Calculated properties

WS2 [P63/mmc] by PBE+D3(BJ) => formation energy per atom -0.96 eV/atom; vs experiment: formation enthalpy = -259.4 kJ/mol (thermochemical tables)
Sr2HfZrS6 [I4/m] by DFT (LDA) => volume per atom 22.3 Å³/atom
L1₁-ordered PtCu, (11-20) surface, 8.2 Å slab by PET-MAD-S 1.6 (machine-learned potential) => γ_surf 2.21 J m⁻²
InGaSeTe, Ge substituting for Ga in a sheet, 1 in 9 by WC (remark: doubtful) => electron work function 4.42 eV
Al2NP [P3m1] by DFT (LDA) => formation energy per atom -0.86 eV/atom
PdNiIn3 [P3m1], (11-20) surface, 8.9 Å film by DFT (r2SCAN) => DOS within ~0.2 eV of EF 0.420 states/eV per atom
ZnCdTe2 [R3m], neutral tellurium vacancy (VTe) (next to 1 Cd and 3 Zn), calculated in a cell of 28 atoms by GLLB-SC => theoretical maximum gap around the Fermi energy 1.913 eV, theoretical occupied-unoccupied gap 1.913 eV
rock-salt SnSe [Fm-3m], (110) surface, 12.6 Å film by DFT-PBEsol => γ_surf 0.36 J m⁻²
YSc2InN4 [R3m] by DFT-PBEsol => theoretical maximum gap around the Fermi energy 0.677 eV, theoretical occupied-unoccupied gap 0.677 eV
MnBi2Te4 [R-3m] by TPSS => theoretical VBM–CBM gap 0.43 eV; vs experiment: band gap = 0.17 eV (single crystal, 30 K, infrared interband onset)
Mo2Si3C5 [R3m], indium substituting for silicon (InSi) (site 3 of 3), substituted fraction x = 1/12 by DFT-PBE => a-axis length 3.158 Å, cell length c 40.54 Å, average of the 4 shortest interatomic distances from the doping site 2.158 Å, volumetric strain based on volume per atom 2.093 %
CdZnS2 [P3m1], (11-20) surface, 3.9 Å slab by HSE03 => theoretical Eg^dir 3.551 eV
GeSi4 [R3m], neutral Ge vacancy (site 1 of 2), 30-atom cell, Si-rich by DFT (LDA) (remark: doubtful: it includes the strain energy of another functional's geometry) => E_form 3.98 eV
fluorite-type SrF2, (111) surface, 10.2 Å slab by DFT-PBE => γ_surf 0.34 J m⁻²; vs experiment: surface energy = 0.42 J/m² (single crystal, (111) face, cleavage)
face-centered cubic Ti by DFT-PBEsol => DOS within ~0.2 eV of EF 1.653 states/eV per atom, avg. Fermi velocity vF 3.555 10⁵ m/s
bulk Janus 3R-MoSSe, two-dimensional crystal, 1 monolayer by r2SCAN+rVV10 (remark: doubtful) => electron affinity (EA) 4.42 eV
ScInO3 [P63/mmc], cadmium substituting for indium (CdIn), substituted fraction x = 1/6 by DFT-PBEsol => a-axis length 3.431 Å, cell length c 12.51 Å, average of the 6 shortest interatomic distances from the doping site 2.303 Å, volumetric strain based on volume per atom 0.658 %
antifluorite Rb2S [Fm-3m], (111) surface, 4.5 Å slab by HSE06@PBE => theoretical Eg^dir 2.723 eV
HfSnO4 [I41/amd] by DFT-PBE => a-axis length 6.828 Å, cell length c 6.870 Å
GeSi5 [C2/m] by DFT-PBE => volume per atom 20.9 Å³/atom
Li2ZrTeO6 [R3], vanadium substituting for tellurium, substituted fraction x = 1/4 by DFT-PBE => a-axis length 5.208 Å, cell length c 14.01 Å, average of the 6 shortest interatomic distances from the doping site 1.917 Å, volumetric strain based on volume per atom -0.701 %
ReWS4 [Pm], sheet, 2 layers by DFT (LDA) => electron work function 4.54 eV
SnGe [P63mc], neutral interstitial oxygen (O_i), calculated in a cell of 36 atoms by DFT-PBEsol => largest host-atom relaxation distance 0.481 Å
Ge2SbAlSe5 [P3m1] by hybrid DFT (HSE06) => theoretical Eg^dir 0.902 eV
MoCo2B4 [Immm] by DFT (LDA) => volume per atom 7.9 Å³/atom; vs experiment: volume = 8.34 Å³/atom (diffraction)
IrS2 [Pnma], arsenic substituting for sulfur (AsS) (site 4 of 4), substituted fraction x = 1/32 by DFT (r2SCAN) (remark: doubtful: it includes the strain energy of another functional's geometry) => substitutional energy 1.05 eV
Ba2SrCaZr4O12 [I4/mmm] by HSE06@PBE => theoretical VBM–CBM gap 5.10 eV
Cd2SeTe [P3m1], (11-20) surface, 11.0 Å film by DFT-PBEsol => E_vac − E_VBM 5.42 eV
Ta2NbTe6 [C2/m] by DFT-PBEsol (remark: without LO-TO splitting) => highest-frequency Γ mode without LO–TO splitting 247 cm^-1
RuFe [Pm-3m], (110) surface, 10.5 Å slab by DFT-PBE => net spin moment 1.57 μB/atom
chalcopyrite AgAlTe2 by WC => C44 20.34 GPa, Poisson's ratio (Voigt–Reuss–Hill average) 0.367, longitudinal wave speed cL in a polycrystal 3.699 km/s, transverse elastic wave velocity in the polycrystal 1.698 km/s, elastic Debye temperature θD 183.2 K
Si5C [I-4m2], (100) surface, 3.6 Å film, hydrogen-capped by DFT-PBEsol => electron affinity (EA) 3.48 eV